First-principles data

With DFT-LDA, we obtain for trigonal MgGe₂SnO₅ (P3m1, trigonal) (remark: doubtful: it includes the strain energy of another functional's geometry) an E_form of -1.65 eV atom⁻¹.
With rSCAN, we obtain for a sheet of InSbSTe2 an E_form of -0.23 eV atom⁻¹.
Calculations on tetragonal HfZrSe₄ (I4₁/a, tetragonal) with DFT (PBEsol) yield an E_form of -1.08 eV atom⁻¹.
Calculations on trigonal Pb₇Si (P3m1, trigonal) with DFT (r2SCAN) yield an E_form of 0.29 eV atom⁻¹.
With DFT-LDA, we obtain for orthorhombic WMo (Imma, orthorhombic) (started as Imma) (remark: doubtful: it includes the strain energy of another functional's geometry) an E_form of 0.00 eV atom⁻¹.
Calculations on trigonal WVSSe₃ (P3m1, trigonal) with DFT-LDA (remark: doubtful: it includes the strain energy of another functional's geometry) yield an E_form of -0.76 eV atom⁻¹.
With DFT (PBE), we obtain for tetragonal LaPO₄ (I4₁/amd, tetragonal) (remark: doubtful: it includes the strain energy of another functional's geometry) an E_form of -2.90 eV atom⁻¹. In the lab, LaPO4 (P21/c) shows a formation enthalpy of -1994 kJ/mol (powder, 298 K, oxide melt solution calorimetry).
With PBE+D3(BJ), we obtain for BiNbC2 (P63mc) an E_form of 0.84 eV atom⁻¹.
Calculations on monoclinic W₂Mo₂Se₃Te₅ (Pm, monoclinic) with optB88-vdW (remark: doubtful: it includes the strain energy of another functional's geometry) yield an E_form of -0.24 eV atom⁻¹.
With r2SCAN+rVV10, we obtain for monoclinic TaMoTe₄ (P2/m, monoclinic) an E_form of -0.26 eV atom⁻¹.
With DFT (r2SCAN), we obtain for trigonal Al₇Ge₂Si₇ (P3m1, trigonal) an E_form of 0.29 eV atom⁻¹.
With PBE+U, we obtain for orthorhombic Ca₂LaMn₄O₈ (Amm2, orthorhombic) an E_form of -2.46 eV atom⁻¹.
Calculations on NiCu2 (Immm) with DFT (PBEsol) yield an E_form of 0.02 eV atom⁻¹.
With PET-MAD-S 1.6+D3(BJ) (machine-learned potential), we obtain for Cd2Hg2SeTe3 (Cm) an E_form of -0.39 eV atom⁻¹.
With SCAN, we obtain for orthorhombic TaTi₃Si₄ (Pmmm, orthorhombic) (remark: doubtful: it includes the strain energy of another functional's geometry) an E_form of -0.45 eV atom⁻¹.
With DFT (r2SCAN), we obtain for ZnSe2O5 (Pbcn) an E_form of -1.02 eV atom⁻¹. Experiment gives it a formation enthalpy of -888.3 kJ/mol (298 K, approximate, derived from dissolution enthalpy, acid solution calorimetry).
Calculations on hexagonal BN (P-6m2, hexagonal) with DFT-LDA (remark: doubtful: it includes the strain energy of another functional's geometry) yield an E_form of -1.55 eV atom⁻¹. When BN (phase not stated) is measured, the formation enthalpy is -254.4 kJ/mol (298 K).
Calculations on monoclinic BaNaSi₄ (P2/m, monoclinic) with WC yield an E_form of -0.23 eV atom⁻¹.
With rev-vdW-DF2, we obtain for monoclinic SnMoCl₄ (P2/m, monoclinic) an E_form of -0.81 eV atom⁻¹.
Calculations on trigonal TaVN₂ (P3m1, trigonal) with r2SCAN+rVV10 (remark: doubtful: it includes the strain energy of another functional's geometry) yield an E_form of -1.16 eV atom⁻¹.
Calculations on Li4Cu4PAs3 (Amm2) with DFT (PBE) (remark: doubtful: it includes the strain energy of another functional's geometry) yield an E_form of -0.38 eV atom⁻¹.
With PW91, we obtain for trigonal ScBN₂ (P3m1, trigonal) (remark: doubtful: it includes the strain energy of another functional's geometry) an E_form of -0.73 eV atom⁻¹.
With PBE+D3(BJ), we obtain for monoclinic Sn₂W₂S₇Se (Pm, monoclinic) an E_form of -0.39 eV atom⁻¹.
Calculations on CoPdGa (Pnma) with DFT (PBE) yield an E_form of -0.26 eV atom⁻¹.
With MS2, we obtain for monoclinic Hf₈C₃N₃ (C2/m, monoclinic) (C2/m order with 67% unlike pairs) (remark: doubtful: it includes the strain energy of another functional's geometry) an E_form of -1.23 eV atom⁻¹.
With DFT (PBE), we obtain for orthorhombic GeHfO₄ (Cmmm, orthorhombic) an E_form of -2.45 eV atom⁻¹.
Calculations on orthorhombic Ga₂SbAs₃ (Imm2, orthorhombic) with DFT-LDA (remark: doubtful: it includes the strain energy of another functional's geometry) yield an E_form of 0.01 eV atom⁻¹.
Calculations on rhombohedral AuMnS₂ (R-3m, rhombohedral) with DFT (r2SCAN) (remark: doubtful: it includes the strain energy of another functional's geometry) yield an E_form of -0.51 eV atom⁻¹.
Calculations on tetragonal NaEuHf₂F₁₁ (I4/m, tetragonal) with PBE+U yield an E_form of -4.02 eV atom⁻¹.
With PET-OMat-S (machine-learned potential), we obtain for a 2D form of CuZnPCl an E_form of -0.22 eV atom⁻¹.
Calculations on a 2D form of SnGeBi₄Se₄Te₄ with PET-OMat-S (machine-learned potential) yield an E_form of -0.26 eV atom⁻¹.
Calculations on rhombohedral Ru₄Mo₃ (R-3m, rhombohedral) with PET-OMat-S (machine-learned potential) yield an E_form of 0.13 eV atom⁻¹.